Calculated properties

compound & space group & case & functional & remark & result & lab value \\
\hline
orthorhombic HfCuLaS4 & Imma & - & GGA-PBEsol & doubtful: the gap is so narrow that the bands may be crossed or inverted & theoretical band gap 0.12 eV & - \\
orthorhombic PdNb2 & Fmmm & +0.5% (100) biaxial strain & DFT-LDA & - & density of states within about 0.2 eV of the Fermi level 0.696 states/eV per atom; mean Fermi velocity 5.208 10⁵ m/s; energy relative to the unstrained cell 0.355 meV/atom; mean in-plane stress, positive in tension 0.864 GPa & - \\
tetragonal MoHf2Sb & P4/mmm & - & HSE06 hybrid DFT & - & density of states within about 0.2 eV of the Fermi level 0.589 states/eV per atom; mean Fermi velocity 4.596 10⁵ m/s & - \\
monoclinic ordered MnS0.75Se0.25 & Cm & lattice fixed to that of Cd4S3Se & HSE06 hybrid DFT & - & theoretical band gap 1.77 eV & - \\
cubic WV & Pm-3m & - & optB88-vdW & - & volume 14.7 Å³ per atom & - \\
InN & F-43m & - & N12 & - & volume 15.4 Å³ per atom & InN (P63mc): volume 15.39 Å³/atom (diffraction) \\
tetragonal Hf2N2O & I4/mmm & - & PET-OMAD-S (machine-learned potential) & - & bulk modulus 166 GPa & - \\
monoclinic silver(II) fluoride & P2_1/c & +0.5% (001) biaxial strain & AM05 & - & theoretical band gap 0.00 eV & unstrained AgF2 (alpha-AgF2, Pbca): band gap 2.2 eV (ceramic, spectroscopic ellipsometry) \\
Li2CaBr4 & C2/m & - & GGA-PBEsol & - & electron effective mass 0.36 electron masses & - \\
trigonal silver gallium sulfide & P3m1 & - & DFT-LDA & without LO-TO splitting & highest zone-center phonon 380 cm⁻¹ & AgGaS2 (I-42d): highest zone-centre phonon 368.3 cm⁻¹ (E(TO) mode) \\
tetragonal CdBa2Se2F2 & P-4m2 & - & GLLB-SC & - & hole mass (harmonic mean over directions) 0.984 m_e & - \\
orthorhombic In2Zr & Fddd & - & DFT-LDA & - & volume 21.8 Å³ per atom & - \\
cubic ordered Mg0.5Cd0.5Cu & Fm-3m & - & GGA-PBEsol & - & density of states within about 0.2 eV of the Fermi level 0.274 states/eV per atom; mean Fermi velocity 12.28 10⁵ m/s; shear modulus (Hill average) 34.22 GPa; Young's modulus (Hill average) 91.62 GPa; Drude plasma energy (mean over directions) 8.633 eV; resistivity times mean free path, ρλ (mean over directions) 8.379 10⁻¹⁶ Ω m² & - \\
rhombohedral AgIn4LaS8 & R3m & - & GGA-PBEsol & - & volume 23.8 Å³ per atom & - \\
CdHgZn2Se4 & Cm & -1% uniaxial strain along [100] & HSE06 hybrid DFT & - & longest distance from Cd to its first shell of neighbours 2.642 Å; mean transverse strain 0.326 % & - \\
tetragonal Sc2BaO2 & I4/mmm & - & LAK & - & formation energy -2.46 eV per atom & - \\
PdCu2Sn4 & R-3m & - & DFT-LDA & - & volume 19.7 Å³ per atom & - \\
tetragonal AgYS2 & P-42_1m & - & r²SCAN+rVV10 & - & formation energy -1.63 eV per atom & - \\
anti-rutile dititanium nitride & - & -2% (110) biaxial strain & GGA-PBEsol & - & density of states within about 0.2 eV of the Fermi level 0.467 states/eV per atom; energy relative to the unstrained cell 16.21 meV/atom; mean in-plane stress, positive in tension -11.17 GPa & - \\
ZnSnP2 & P-4m2 & +2% biaxial strain in the (001) plane, other dimensions held & GGA-PBEsol & - & energy relative to the unstrained cell 8.520 meV/atom; mean in-plane stress, positive in tension 3.059 GPa & - \\
tetragonal InCd2NaS4 & I-42m & - & r²SCAN+D4 & - & electron effective mass 0.21 electron masses & - \\
hexagonal MgNaAs & P-6m2 & - & mBEEF & - & volume 25.3 Å³ per atom & MgNaAs (P4/nmm): volume 23.26 Å³/atom (diffraction) \\
tetragonal Rh4CaP3 & P4/mmm & - & GGA-PBEsol & without LO-TO splitting & highest zone-center phonon 402 cm⁻¹ & - \\
orthorhombic AuAlSr2 & Amm2 & - & MS-B86bl & - & density of states within about 0.2 eV of the Fermi level 0.753 states/eV per atom; mean Fermi velocity 4.033 10⁵ m/s & - \\